DFT results

Sb (antimony) (space group P3̄m1) by r2SCAN+rVV10 -> volume 34.3 A^3/atom; vs measured: Sb (R-3m): volume = 30.21 Å³/atom (299 K, diffraction)
GaMnCu₂ (space group P4/nmm) by r2SCAN+rVV10 -> volume 12.8 A^3/atom
NbMnNiBe3 (space group R3m) by DFT (r2SCAN) -> volume 10.7 A^3/atom
NaLaTc2O6 (space group Pmn21) by r2SCAN+rVV10 -> volume 11.8 A^3/atom
Be₁₆Sc₆Si₇ (space group P6̄) by DFT (r2SCAN) -> volume 12.7 A^3/atom
Co₄MnB₂P (space group I4/mcm) by DFT (r2SCAN) -> volume 9.5 A^3/atom
Ga₃Ir₂NiTh₃ (space group P6̄2m) by DFT (r2SCAN) -> volume 20.2 A^3/atom
ScCu₅Se₄ (space group I4̄) by r2SCAN+rVV10 -> volume 18.6 A^3/atom
CON₂S₂ (space group C2/c) by r2SCAN+D4 -> volume 16.6 A^3/atom
BiPb₂Te₄ (space group R3̄m) by r2SCAN+rVV10 -> volume 35.3 A^3/atom
Li₃BF₆ (space group P3̄m1) by DFT (r2SCAN) -> volume 11.2 A^3/atom
AlNa₃P₂ (space group Ibam) by hybrid DFT (HSE06) -> volume 22.4 A^3/atom; vs measured: volume = 22.63 Å³/atom (diffraction)
GdRbO₂ (space group R3̄m) by DFT-PBE -> volume 18.1 A^3/atom; vs measured: volume = 17.79 Å³/atom (diffraction)
Sr4FeO5 (space group Pmn21) by r2SCAN+U -> volume 16.1 A^3/atom
picotpaulite (Fe₂TlS₃) by DFT-PBE -> volume 22.3 A^3/atom; vs measured: volume = 22.03 Å³/atom (diffraction)
Be₂Pt₃Tb (space group P6/mmm) by DFT-PBE -> volume 15.2 A^3/atom
ZnLaNS (space group P6₃mc) by hybrid DFT (HSE06) -> volume 19.5 A^3/atom
RuCrSr₂O₆ (space group P4/mcc) by r2SCAN+U -> volume 11.8 A^3/atom
TlGd₂N (space group P6₃/mmc) by DFT (r2SCAN) -> volume 22.2 A^3/atom
MgS₂O₇ (magnesium pyrosulfate) (space group Imm2) by hybrid DFT (HSE06) -> volume 16.3 A^3/atom
W₃Te₂Br₂ (space group R3) by r2SCAN+D4 -> volume 25.3 A^3/atom
VCr₂O₅ (space group Cc) by r2SCAN+U -> volume 10.0 A^3/atom
CrTl₃O₄ (space group Imm2) by r2SCAN+U -> volume 19.3 A^3/atom
CdGeO₃ (cadmium metagermanate) (space group C2/c) by hybrid DFT (HSE06) -> volume 13.2 A^3/atom; vs measured: volume = 13.41 Å³/atom (diffraction)
YP₃O₉ (yttrium metaphosphate) (space group P6̄c2) by DFT (r2SCAN) -> volume 17.1 A^3/atom; vs measured: YP3O9 (P21/m): volume = 14.33 Å³/atom (diffraction)
Sn₂Hg₃Cs₂ (space group I2₁3) by DFT-PBE -> volume 45.5 A^3/atom
LiBeB (space group P21/m) by DFT (r2SCAN) -> volume 10.6 A^3/atom
Li₃SCl (space group Pmc2₁) by DFT (r2SCAN) -> volume 17.3 A^3/atom
MgZrF₆ (magnesium hexafluorozirconate) (space group R3̄) by r2SCAN+rVV10 -> volume 13.7 A^3/atom
PrPd8B (space group Cmmm) by r2SCAN+rVV10 -> volume 15.6 A^3/atom
LiBeBi (space group F-43m) by DFT (r2SCAN) -> volume 19.8 A^3/atom
Ga₂ZnSc (space group P4/mmm) by DFT (r2SCAN) -> volume 16.5 A^3/atom